DFT results

At the HSE06 level, a nearest-neighbor V_Mo–Se_S pair in molybdenite (MoS2) (space group P6_3/mmc) (remark: Se_S–v_Mo(-3) may not be converged; v_Mo(-3) may not be converged) shows a binding energy of the complex (Se_S^× + V_Mo′′′ -> (Se_S–V_Mo)′′′, > 0 is attractive) of 0.15 eV.
At the r2SCAN with HSE06 band edges level, the point defect H_O in rutile TiO2 (remark: further charges may be stable) shows an unpaired-spin count for q = +1 of 0.00 and an unpaired-spin count for q = 0 of 1.
At the r2SCAN with HSE06 band edges level, Eu on Ca's site in Ca2ZrTiSi2O10 (space group P-1) (in the growth that favours it most) (remark: further charges may be stable) shows a formation energy with the Fermi level at midgap of -0.43 eV.
According to HSE06, the point defect N_O in Li4SeO5 (space group C2/c) (site 4e at 0 0.37 0.25) has a (0/-1) CTL above the VBM of 2.70 eV and a (0/-1) CTL below the CBM of 2.11 eV.
At the r2SCAN with HSE06 band edges level, the point defect Nb_Ga in Ba2GaNbO6 (space group Fm-3m) (remark: further charges may be stable) shows an unpaired-spin count for q = +2 of 0.00, an unpaired-spin count for q = +1 of 1, an unpaired-spin count for q = 0 of 2 and an unpaired-spin count for q = -1 of 3.
According to r2SCAN with HSE06 band edges, the point defect P_Si in gamma-Si3N4 (space group Fd-3m) (site 8a at 0.12 0.12 0.12, in the growth that favours it most) has a charge-state +1 formation energy (EF at the VB maximum) of -1.67 eV and a charge-state -1 formation energy (EF at the VB maximum) of 7.01 eV.
At the r2SCAN with HSE06 band edges level, the point defect La_Ca in anhydrite (CaSO4) (in the growth that favours it most) shows a formation energy with the Fermi level at midgap of 0.80 eV.
At the HSE06 level, a (100) slab of Sr-åkermanite (Sr2MgSi2O7) (space group P-42_1m) (terminated by O over Sr, from the bulk band edges) shows an EA of 1.84 eV.
At the r²SCAN level, the point defect V_Sn^× in orthorhombic perovskite SrSnO3 (space group Pnma) (Sn-rich) shows a Δμ_tot of 0.0 μ_B.
According to r²SCAN, a (11-1) slab of TiGe2O6 (space group C2/c) (terminated by O over Ge) has a filled surface-state level above Ev of 0.36 eV and a mean tensile surface stress (τ11 + τ22)/2 of 0.1 N/m.
At the HSE06 level, a (110) slab of ZnAl2S4 (space group I-4) (terminated by half a layer of AlS2 over ZnAlS2, from the bulk band edges) shows an E_vac − E_VBM of 7.98 eV.
According to r2SCAN with HSE06 band edges, the point defect Al_Zn in beta-Zn2P2O7 (remark: further charges may be stable) has an unpaired-spin count for q = +1 of 0.00 and an unpaired-spin count for q = 0 of 1.
At the DD-RSH-CAM level, the point defect N_i in ferroelectric LiTaO3 shows a (0/-1) CTL above the VBM of 4.31 eV, a (0/-1) CTL below the CBM of 2.37 eV, a (-1/-3) CTL above the VBM of 4.96 eV and a (-1/-3) CTL below the CBM of 1.72 eV.
At the r2SCAN+U level, a (110) slab of brownmillerite Sr2Fe2O5 (space group Ima2) (terminated by half a layer of Fe over SrO) shows a local magnetic moment of the topmost Fe atoms of 3.06 μ_B.
According to r2SCAN+rVV10, In2Ta3Cl9 (space group C2/m) has an E_f of -1.42 eV atom⁻¹.
At the r²SCAN level, beta-CoGa shows an atomic volume of 11.7 Å^3/atom. When CoGa (Pm-3m) is measured, the volume is 11.92 Å³/atom (diffraction).